Calculated properties

[r2SCAN] LaPt2SnSi (P4/nmm): volume = 20 Å³/atom
[r2SCAN] In2NiDy (Cmcm, no. 63): volume = 20 Å³/atom
[r2SCAN] Pm3MgAlS7 (P63): volume = 22 Å³/atom
[r2SCAN+rVV10] C16H10Br2F4N6O2 (P-1, no. 2): volume = 11 Å³/atom; vs experimental value: volume = 11.88 Å³/atom (293 K, diffraction)
[r2SCAN+rVV10] C20H30N2O6P2 (P-1): volume = 9 Å³/atom
[r2SCAN] In2PdSr3 (Pnma, no. 62): volume = 34 Å³/atom
[r2SCAN+rVV10] RbNaAg2Se2 (P-3m1): volume = 25 Å³/atom
[r2SCAN+U] U4ThO10 (C2, no. 5): volume = 14 Å³/atom
[r2SCAN+rVV10] PuI2Br6 (C2/c, no. 15): volume = 38 Å³/atom
[r2SCAN+rVV10] AmLaCl6 (P-6, no. 174): volume = 26 Å³/atom
[r2SCAN] Au5Mg2Ge (Cmmm, no. 65): volume = 17 Å³/atom
[r2SCAN] PbZrY (P4/nmm, no. 129): volume = 27 Å³/atom
[r2SCAN+U] PtMnCuO6 (C2/c, no. 15): volume = 10 Å³/atom
[r2SCAN] RuMnCrSi (Imm2, no. 44): volume = 13 Å³/atom
[r2SCAN+rVV10] TiGaCs2S4 (Fddd, no. 70): volume = 31 Å³/atom
[r2SCAN] Zn2Ni9Ge (P4/mmm, no. 123): volume = 11 Å³/atom